Computed values

Calculations on a substitutional indium impurity at the palladium site (InPd) in CdI2-type palladium ditelluride (1 in every 9 substituted) with r²SCAN yield a lattice parameter along the a axis of 4.101 Å, a lattice parameter c of 5.306 Å, an average bond length at the dopant site (6 nearest neighbors) of 2.899 Å and a lattice volume change on a per-atom basis of 3.187 %.
Calculations on the Mg-Pt-Ga compound MgPtGa3 in I4mm with r²SCAN yield a lattice parameter along the a axis of 3.823 Å and a lattice parameter c of 12.08 Å.
With GGA-PBEsol, we obtain for the Co-Ni compound Co3Ni2 in R-3m a lattice parameter along the a axis of 2.447 Å, a lattice parameter c of 30.07 Å, a mass density of 9.402 g/cm3, a mean nearest-neighbour distance of 2.446 Å and a smallest interatomic separation of 2.446 Å.
With r²SCAN, we obtain for Si substituting for Cu (site 1 of 2) in BaCu3O4 in Cmmm (1 in 12) a lattice parameter along the a axis of 5.553 Å, a b-axis length of 10.97 Å, a lattice parameter c of 3.948 Å, an average bond length at the dopant site (4 nearest neighbors) of 1.699 Å and a lattice volume change on a per-atom basis of 0.634 %.
With r²SCAN, we obtain for Co8NiB2Si4 in I-42m a lattice parameter along the a axis of 8.511 Å and a lattice parameter c of 4.083 Å.
With GGA-PBEsol, we obtain for Ag2SiTe3 in P21/c a lattice parameter along the a axis of 7.086 Å, a b-axis length of 7.261 Å, a lattice parameter c of 14.64 Å, a mass density of 6.223 g/cm3, a mean nearest-neighbour distance of 2.604 Å and a cell angle beta (conventional cell) of 117.4 °.
With r²SCAN, we obtain for a substitutional antimony impurity at the magnesium site (SbMg) in rock-salt magnesium selenide in Fm-3m (1 in every 27 substituted) a lattice parameter along the a axis of 5.503 Å, an average bond length at the dopant site (6 nearest neighbors) of 2.864 Å and a lattice volume change on a per-atom basis of 1.641 %.
Calculations on a substitutional silver impurity at the bismuth site (AgBi) in trirutile-type MgBi2O6 (1 in every 8 substituted) with r²SCAN yield a lattice parameter along the a axis of 4.812 Å, a lattice parameter c of 9.725 Å, an average bond length at the dopant site (6 nearest neighbors) of 2.027 Å and a lattice volume change on a per-atom basis of -1.625 %.
Calculations on ordered Mg0.5Zn0.5Te in I-42d with HSE yield a lattice parameter along the a axis of 6.324 Å, a lattice parameter c of 12.54 Å, a mass density of 4.567 g/cm3, a mean nearest-neighbour distance of 2.702 Å and a smallest interatomic separation of 2.671 Å.
Calculations on sodium yttrium oxide in C2/c with r²SCAN yield a lattice parameter along the a axis of 6.621 Å, a b-axis length of 13.20 Å and a lattice parameter c of 5.930 Å.
With HSE, we obtain for a substitutional chromium impurity at the scandium site (CrSc) in orthorhombic perovskite yttrium scandate (1 in every 8 substituted) a lattice parameter along the a axis of 5.674 Å, a b-axis length of 7.863 Å, a lattice parameter c of 5.390 Å, an average bond length at the dopant site (6 nearest neighbors) of 2.018 Å and a lattice volume change on a per-atom basis of -1.397 %.
Calculations on Ti substituting for Ta (site 1 of 2) in Ta4W5Mo in P4/mmm (1 in 16) with r²SCAN yield a lattice parameter along the a axis of 3.208 Å, a lattice parameter c of 16.06 Å, an average bond length at the dopant site (8 nearest neighbors) of 2.782 Å and a lattice volume change on a per-atom basis of -0.246 %.
With r²SCAN, we obtain for the Mg-Pt-Au compound Mg3Pt2Au in P4/mmm a lattice parameter along the a axis of 3.024 Å and a lattice parameter c of 10.57 Å.
With r²SCAN+D3(BJ), we obtain for a substitutional silicon impurity at the antimony site (SiSb) (site 2 of 3) in Sb3Te2S in P-3m1 (1 in every 18 substituted) a lattice parameter along the a axis of 4.160 Å, a lattice parameter c of 23.87 Å, an average bond length at the dopant site (6 nearest neighbors) of 2.700 Å and a lattice volume change on a per-atom basis of -1.143 %.
Calculations on a substitutional lanthanum impurity at the barium site (LaBa) in BaSrBiSbO6 in R3 (1 in every 4 substituted) with r²SCAN yield a lattice parameter along the a axis of 6.055 Å, a lattice parameter c of 14.50 Å, an average bond length at the dopant site (3 nearest neighbors) of 2.402 Å and a lattice volume change on a per-atom basis of 0.362 %.
With HSE, we obtain for a substitutional arsenic impurity at the nitrogen site (AsN) in PNO in Cc (25% As substitution) a lattice parameter along the a axis of 6.832 Å, a b-axis length of 7.072 Å, a lattice parameter c of 4.634 Å, an average bond length at the dopant site (2 nearest neighbors) of 2.182 Å and a lattice volume change on a per-atom basis of 11.66 %.
With r²SCAN, we obtain for a substitutional arsenic impurity at the germanium site (AsGe) (next to 4 Sn) in ordered Si0.5Ge0.2Sn0.3 in Imm2 (1 in every 6 substituted) a lattice parameter along the a axis of 4.126 Å, a b-axis length of 4.119 Å, a lattice parameter c of 29.17 Å, an average bond length at the dopant site (4 nearest neighbors) of 2.664 Å and a lattice volume change on a per-atom basis of 0.170 %.
Calculations on a substitutional erbium impurity at the gadolinium site (ErGd) in orthorhombic gadolinium scandate (1 in every 8 substituted) with GGA-PBEsol yield a lattice parameter along the a axis of 5.710 Å, a b-axis length of 7.893 Å, a lattice parameter c of 5.437 Å, an average bond length at the dopant site (8 nearest neighbors) of 2.471 Å and a lattice volume change on a per-atom basis of -0.352 %.
Calculations on a substitutional sodium impurity at the magnesium site (Na_Mg) in spinel Mg2VO4 (1 in every 8 substituted) with GGA-PBEsol yield a lattice parameter along the a axis of 8.363 Å, an average bond length at the dopant site (6 nearest neighbors) of 2.224 Å and a lattice volume change on a per-atom basis of 1.264 %.
Calculations on a substitutional yttrium impurity at the indium site (YIn) (site 1 of 2) in ε-indium monoselenide (6.25% Y substitution) with HSE06+D3 yield a lattice parameter along the a axis of 4.076 Å, a lattice parameter c of 16.74 Å, an average bond length at the dopant site (4 nearest neighbors) of 2.808 Å and a lattice volume change on a per-atom basis of 0.061 %.
With r²SCAN, we obtain for a substitutional zinc impurity at the palladium site (Zn_Pd) (site 2 of 2) in V-Pd-Au compound VPd3Au12 in P4/mmm (1 in every 6 substituted) a lattice parameter along the a axis of 4.053 Å, a lattice parameter c of 16.41 Å, an average bond length at the dopant site (12 nearest neighbors) of 2.870 Å and a lattice volume change on a per-atom basis of -0.052 %.
With r²SCAN, we obtain for a substitutional titanium impurity at the manganese site (TiMn) in Hf-Cr-Mn compound Hf2CrMn3 in R-3m (1 in every 12 substituted) (remark: doubtful) a lattice parameter along the a axis of 5.223 Å, a lattice parameter c of 12.13 Å, an average bond length at the dopant site (6 nearest neighbors) of 2.601 Å and a lattice volume change on a per-atom basis of 2.472 %.
With HSE, we obtain for Ge substituting for Si in Hf3SiO8 in P-43m (1 in 4) a lattice parameter along the a axis of 5.006 Å, an average bond length at the dopant site (4 nearest neighbors) of 1.778 Å and a lattice volume change on a per-atom basis of 0.593 %.
Calculations on a substitutional carbon impurity at the nitrogen site (CN) in CaRuBN in P4/nmm (1 in every 8 substituted) with r²SCAN yield a lattice parameter along the a axis of 3.592 Å, a lattice parameter c of 8.075 Å, a mean shortest interatomic distance from the doping site of 1.431 Å and a lattice volume change on a per-atom basis of 0.799 %.
Calculations on a substitutional sodium impurity at the chromium site (NaCr) in A15 trichromium silicide (1 in every 24 substituted) with r²SCAN (remark: doubtful) yield a lattice parameter along the a axis of 4.519 Å, an average bond length at the dopant site (14 nearest neighbors) of 2.673 Å and a lattice volume change on a per-atom basis of 2.615 %.
With r²SCAN, we obtain for a substitutional iron impurity at the indium site (FeIn) in thortveitite-type indium germanate (1 in every 8 substituted) a lattice parameter along the a axis of 6.629 Å, a b-axis length of 8.774 Å, a lattice parameter c of 4.927 Å, an average bond length at the dopant site (6 nearest neighbors) of 2.050 Å and a lattice volume change on a per-atom basis of -1.905 %.
Calculations on NbNiTe5 in Cmcm with r²SCAN+D3(BJ) yield a lattice parameter along the a axis of 3.680 Å, a b-axis length of 13.27 Å, a lattice parameter c of 15.10 Å, a mass density of 7.111 g/cm3, a mean nearest-neighbour distance of 2.633 Å and an average layer spacing d_avg of 6.635 Å. In experiments on it, a = 3.656, b = 13.075, c = 15.111 Å (X-ray diffraction, on the paper's own axes).
With r²SCAN, we obtain for beryllium zinc telluride (BeZnTe2) in Cm a lattice parameter along the a axis of 13.77 Å, a b-axis length of 4.154 Å and a lattice parameter c of 7.230 Å.
With r²SCAN, we obtain for Sb substituting for Te (site 1 of 2) in Mg2Cd2SeTe3 in Pmm2 (1 in 12) a lattice parameter along the a axis of 4.507 Å, a b-axis length of 9.018 Å, a lattice parameter c of 6.415 Å, an average bond length at the dopant site (4 nearest neighbors) of 2.770 Å and a lattice volume change on a per-atom basis of 0.017 %.
With GGA-PBEsol, we obtain for a substitutional copper impurity at the nickel site (CuNi) (site 1 of 3) in Cr-Ni compound Cr3Ni5 in Cmmm (1 in every 20 substituted) (remark: doubtful) a lattice parameter along the a axis of 6.974 Å, a b-axis length of 7.200 Å, a lattice parameter c of 3.443 Å, an average bond length at the dopant site (12 nearest neighbors) of 2.503 Å and a lattice volume change on a per-atom basis of 0.444 %.
With r²SCAN, we obtain for Ti3WGeSi7 in P2 a lattice parameter along the a axis of 4.760 Å, a b-axis length of 8.261 Å and a lattice parameter c of 4.881 Å.
With GGA-PBEsol, we obtain for the Cr-Ir-Co compound CrIrCo2 in Cmcm a lattice parameter along the a axis of 5.100 Å, a b-axis length of 8.775 Å, a lattice parameter c of 4.016 Å, a mass density of 13.38 g/cm3, a mean nearest-neighbour distance of 2.461 Å and a smallest interatomic separation of 2.442 Å.